SevenNet-l3i5+D3(BJ) (machine-learned potential) predicts that Sr<sub>3</sub>In<sub>3</sub>Si<sub>2</sub>TaO<sub>14</sub> (#150) has a volume of 14.6 A^3/atom.
PET-MAD-S 1.6 (machine-learned potential) predicts that AlHf2VO8 (I-4) has a volume of 10.2 A^3/atom.
PET-OMAD-S+D3(BJ) (machine-learned potential) gives ordered CsAuI<sub>1.5</sub>Cl<sub>1.5</sub> (#42) (-3.6% uniaxial strain along [001]) a volume of 31.7 A^3/atom.
r2SCAN meta-GGA predicts that Ti<sub>3</sub>C<sub>2</sub>Si (#194) has a volume of 12.0 A^3/atom. In the lab, it shows a volume of 12.06 Å³/atom (diffraction).
PBE+U gives Y<sub>2</sub>Ag<sub>2</sub>Mn<sub>3</sub>O<sub>10</sub> (#139) a volume of 11.7 A^3/atom.
DFT (PBEsol) predicts that defect chalcopyrite mercury gallium selenide (#82) has a volume of 25.5 A^3/atom.
PET-OMat-S (machine-learned potential) gives CoCuGeSi (#26) (+2.4% uniaxial strain along [010]) a volume of 13.5 A^3/atom.
DFT (PBEsol) predicts that Ru<sub>2</sub>PtNi (#99) (+1.2% biaxial strain in the (001) plane) has a volume of 13.2 A^3/atom.
DFT-LDA predicts that ordered W<sub>0.5</sub>Mo<sub>0.5</sub>N (#156) (P3m1 order with 6% unlike pairs) has a volume of 9.8 A^3/atom.
r²SCAN+D3(BJ) predicts that Al<sub>7</sub>PAs<sub>6</sub> (#146) has a volume of 22.2 A^3/atom.
DFT (PBEsol) predicts that hexagonal dicobalt germanide has a volume of 11.1 A^3/atom.
GFN1-xTB (tight binding) predicts that Ge<sub>7</sub>C (#215) has a volume of 21.3 A^3/atom.
SevenNet-l3i5 (machine-learned potential) gives LaScIn<sub>6</sub> (#123) (+3.6% biaxial strain in the (001) plane) a volume of 25.9 A^3/atom.
MACE-MPA-0 (machine-learned potential) gives Y2TiN2O2 (P-6m2) (at 2.5 GPa) a volume of 13.4 A^3/atom.
r²SCAN+D3(BJ) predicts that trigonal tellurium (#152) (-0.8% biaxial strain in the (0001) plane) has a volume of 33.6 A^3/atom. In experiments on unstrained Te (P3121), the volume is 33.99 Å³/atom (diffraction).
CHGNet 0.3.0 (machine-learned potential) predicts that orthorhombic nickel germanide (#62) (+0.8% uniaxial strain along [100]) has a volume of 13.7 A^3/atom. As measured, unstrained NiGe (Pnma) has a volume of 13.40 Å³/atom (diffraction).
EAM (force field) gives TaAl<sub>2</sub> (#180) (at 8 GPa) a volume of 16.4 A^3/atom.
PET-OMAD-S (machine-learned potential) predicts that RuIn<sub>3</sub> (#136) has a volume of 22.0 A^3/atom.
DFT (PBE) predicts that ordered Ta<sub>0.25</sub>Nb<sub>0.75</sub>O<sub>2</sub> (#65) (+1% biaxial strain in the (001) plane) has a volume of 12.1 A^3/atom.
MACE-MPA-0 (machine-learned potential) gives MgSn<sub>2</sub>O<sub>5</sub> (#63) a volume of 13.4 A^3/atom.
DFT (PBEsol) gives ScZnInO<sub>4</sub> (#160) (+0.5% biaxial strain in the (0001) plane) a volume of 12.7 A^3/atom.
BLYP gives Ni2PdIrSi4 (Pm, no. 6) a volume of 14.5 A^3/atom.
PET-OMat-S (machine-learned potential) gives La<sub>2</sub>NiTiO<sub>6</sub> (#225) a volume of 12.1 A^3/atom.
optB88-vdW gives 1T-nickel ditelluride a volume of 23.6 A^3/atom. In the lab, NiTe2 (P-3m1) shows a volume of 22.94 Å³/atom (diffraction).
DFT (PBE) predicts that Li2PtGa (F-43m) has a volume of 14.1 A^3/atom. Experimentally, Li2PtGa (F-43m) has a volume of 13.97 Å³/atom (diffraction).
PET-OMAD-S+D3(BJ) (machine-learned potential) gives NaPSSe (#160) a volume of 18.8 A^3/atom.
DFT (PBE) predicts that Ti<sub>2</sub>IrPtSi<sub>4</sub> (#6) (+0.5% uniaxial strain along [010]) has a volume of 14.7 A^3/atom.
GFN1-xTB (tight binding) predicts that ordered Ge<sub>0.2</sub>Si<sub>0.8</sub>C (#82) (-3% uniaxial strain along [110]) has a volume of 11.3 A^3/atom.
PET-MAD-S 1.6 (machine-learned potential) gives ordered CdS<sub>0.25</sub>Se<sub>0.25</sub>Te<sub>0.5</sub> (#25) a volume of 24.8 A^3/atom.
rev-vdW-DF2 predicts that Cu3GeO4 (Cm) has a volume of 11.2 A^3/atom.
PBE+D3(BJ) predicts that ordered InAl<sub>0.5</sub>Ga<sub>0.5</sub>O<sub>3</sub> (#146) has a volume of 10.9 A^3/atom.
rev-vdW-DF2 predicts that Al<sub>3</sub>B<sub>5</sub>N<sub>8</sub> (#25) (at 1 GPa) has a volume of 10.1 A^3/atom.